Calculated properties

Hf2NbCN2 (space group Immm) by revPBE => density of states within about 0.2 eV of the Fermi level 0.311 states/eV per atom
PtSe2, sheet, +1.2% biaxial strain in its plane by GGA-PBEsol => calculated band gap 1.32 eV
rhombohedral Al2S3 (space group R-3c, No. 167) by r²SCAN => calculated band gap 2.92 eV; vs measured: Al2S3 (P61): band gap = 4.1 eV
LaAgCoGe2 (space group I-4m2) by GGA-PBEsol => energy of formation -0.45 eV/atom
tetragonal Co2YSi2 (space group I4/mmm, No. 139) by GGA-PBE => resistivity times mean free path, ρλ (along c) 10.99 10⁻¹⁶ Ω m²
zinc-blende AlP (space group F-43m), at 3 GPa by PET-MAD-S 1.6 (machine-learned potential) => volume 19.8 Å³/atom
monoclinic CdHfSi2O7 (space group C2, No. 5) by revPBE => mean electron mass 0.50 m_e
rhombohedral Ga7PAs5Sb (space group R3m, No. 160) by GFN1-xTB (tight binding) => bulk modulus 58 GPa
trigonal YBiIn2O6 (space group P-3m1, No. 164) by SevenNet-l3i5 (machine-learned potential) => energy of formation -1.95 eV/atom
rock-salt SrS (space group Fm-3m) by PET-MAD-S 1.6+D3(BJ) (machine-learned potential) => longitudinal speed of sound in a polycrystal 5.306 km/s, transverse speed of sound in a polycrystal 3.146 km/s, elastic Debye temperature 344.8 K
tetragonal ordered Cd0.5Hg0.5S (space group P-4m2, No. 115) by GGA-PBEsol => elastic constant C33 72.07 GPa, elastic constant C44 24.87 GPa, Poisson's ratio (Hill average) 0.375, longitudinal speed of sound in a polycrystal 3.653 km/s, transverse speed of sound in a polycrystal 1.633 km/s, elastic Debye temperature 187.2 K
monoclinic SnWO5 (space group Pm, No. 6), -1.2% uniaxial deformation along [100] by GGA-PBEsol => energy relative to the unstrained cell 1.245 meV/atom, uniaxial stress, positive in tension -2.128 GPa
CaCu5-type SrCu5 (space group P6/mmm), +1.5% biaxial strain in the (0001) plane by r²SCAN => volume 16.0 Å³/atom; vs measured: unstrained SrCu5 (P6/mmm): volume = 16.21 Å³/atom (diffraction)
monoclinic ordered NiSi0.25Ge0.75 (space group Pm, No. 6), -2.25% biaxial (010) strain at constant perpendicular cell length by GGA-PBEsol => mean distance to the nearest neighbour 2.283 Å, shortest distance from Si to its first shell of neighbours 2.238 Å, longest distance from Si to its first shell of neighbours 2.395 Å
MnFeCo3Pd3 (space group Pmmm), on the lattice of MnFeCo3Ni3 by LDA => mean distance to the nearest neighbour 2.367 Å, mean distance from the Pd site to its 12 nearest neighbours 2.437 Å
Ta5TiC6 (space group C2/m) by SevenNet-0 (machine-learned potential) => shear modulus (Hill average) 128.3 GPa, Young's modulus (Hill average) 336.7 GPa; vs measured: Ta5TiC6 (alloy, Fm-3m): Young's modulus = 544 GPa